Calculated properties

[HSE06] ZnCd3S2Te2 [#156], (11-20) facet, d_slab = 4.3 Å: valence band maximum below the vacuum level = 6.40 eV
[r2SCAN+SOC] Pb2CdSnTe4 [P4mm], Bi substituting for Te (next to 1 Cd, 1 Pb and 4 Sn), 1 in 16 (remark: doubtful: it includes the strain energy of another functional's geometry): substitution energy = 1.05 eV
[PET-MAD-S 1.6 (machine-learned potential)] Sn3HfS8 [#166]: ΔHf = -0.82 eV atom⁻¹
[PBEsol] AlCoIr2 [#156]: magnetic moment per atom = 0.27 μB per atom
[OFR2] TaSe3 [P21/m] (remark: doubtful: it includes the strain energy of another functional's geometry): ΔHf = -0.73 eV atom⁻¹
[LDA] carbon (C) [#191], neutral Va_C, calculated in a cell of 72 atoms (remark: doubtful): net spin magnetisation per cell = 0.287 μB, largest on-site spin moment = 0.069 μB
[PBEsol] tungsten(VI) oxide (WO3) [#9]: average volume per atom = 13.9 Å³/atom [measured: WO3 (P21/c): volume = 13.24 Å³/atom (diffraction)]
[HSE06] SnCa3Se4 [#123]: ΔHf = -1.75 eV atom⁻¹
[PBEsol] In3PAsSb [#115], Ge_In (next to 2 As and 2 P), on 1 of 12 sublattice sites: theoretical energy of the lowest unoccupied state relative to the highest occupied state = 0.000 eV
[HISS] Sc4SiPS2 [#119], (100) facet, d_slab = 7.9 Å (remark: doubtful): average DOS within approximately ±0.2 eV of the Fermi level = 0.222 states/eV per atom
[HSE06] tungsten difluoride dioxide (WO2F2), isolated sheet (remark: doubtful): theoretical maximum gap around the Fermi energy = 1.347 eV
[rev-vdW-DF2] MgCs2Cl4 [#139], (001) facet, d_slab = 8.4 Å: electron affinity (EA) = 1.41 eV
[r2SCAN] Bi2ZnRa2 [#15], neutral Va_Bi, calculated in a cell of 30 atoms: maximum host-atom displacement Δr_max = 0.388 Å
[PBEsol] SnPt3 [#194]: average DOS within approximately ±0.2 eV of the Fermi level = 0.585 states/eV per atom
[r2SCAN] strontium orthovanadate (Sr3V2O8) [#166], Al_V, dopant: Al, 25%: net spin magnetisation per cell = 2 μB
[HISS] In2PAs [Pmn21], (100) surface, 10.6 Å film: electron affinity (EA) = 3.88 eV
[DD-r2SCANH] brownmillerite dicalcium aluminate, Pd_Ca, on 1 of 8 sublattice sites: theoretical maximum gap around the Fermi energy = 4.812 eV, theoretical energy of the lowest unoccupied state relative to the highest occupied state = 4.812 eV, net spin magnetisation per cell = 2 μB, largest on-site spin moment = 1.454 μB
[r2SCAN+rVV10] arsenic(III) oxide (As2O3) [#5], Ge_As, on 1 of 12 sublattice sites (remark: doubtful: it includes the strain energy of another functional's geometry): substitution energy = 0.64 eV
[r2SCAN] Zr2PtSi2 [P4/mbm]: a-axis length = 6.381 Å, unit-cell parameter c = 4.130 Å
[HISS] Ca2CdSbBi [#36], (100) facet, d_slab = 4.7 Å: theoretical smallest valence-to-conduction band gap at the same k-point = 1.281 eV
[HSE06] Sn6Co4Y [#121], (001) facet, d_slab = 4.6 Å: average DOS within approximately ±0.2 eV of the Fermi level = 0.373 states/eV per atom
[PBEsol] Al2GeO5 [#63]: effective mass of electrons = 0.43 m_e
[MACE-MPA-0 (machine-learned potential)] Hf6ScN8 [#225], neutral Sc_Hf, supercell size: 30 atoms, reference: pure elements: defect formation enthalpy ΔHf = -0.16 eV
[r2SCAN+SOC] Nb3TaP4 [#8], W_Ta (site 2 of 2), on 1 of 4 sublattice sites (remark: doubtful: it includes the strain energy of another functional's geometry): substitution energy = 1.22 eV
[r2SCAN] Co2NbTa [#11], (010) facet, d_slab = 7.8 Å: average nearest-neighbor distance = 2.420 Å, extent of the slab's atomic coordinates along the surface normal = 5.921 Å, shortest interatomic distance d_min = 2.408 Å
[r2SCAN+D3(BJ)] SnGa2Ca [#62]: average DOS within approximately ±0.4 eV of the Fermi level = 0.238 states/eV per atom
[HSE06] KAgC2 [P42/mmc]: direction-averaged hole mass mh (harmonic mean) = 2.387 m_e
[HSE06] LaAgSeTe [R-3m], (11-20) surface, 9.5 Å film: valence band maximum below the vacuum level = 5.10 eV
[HSE06] ScBN2 [#156], (11-20) facet, d_slab = 6.1 Å: average nearest-neighbor distance = 1.608 Å, extent of the slab's atomic coordinates along the surface normal = 5.093 Å, shortest interatomic distance d_min = 1.440 Å
[r2SCAN] ZnV4GeC2 [#187], S_C, on 1 of 8 sublattice sites: substitution energy = 1.16 eV
[HSE06] Rh2Sr [#194]: theoretical energy gap = 0.00 eV [measured: Rh2Sr (C15, Fd-3m): band gap = 0 eV (a metal, no gap)]
[MS2] SnSi2N4 [#6], Sb_Si (site 3 of 4), on 1 of 8 sublattice sites: net spin magnetisation per cell = 1 μB, largest on-site spin moment = 0.315 μB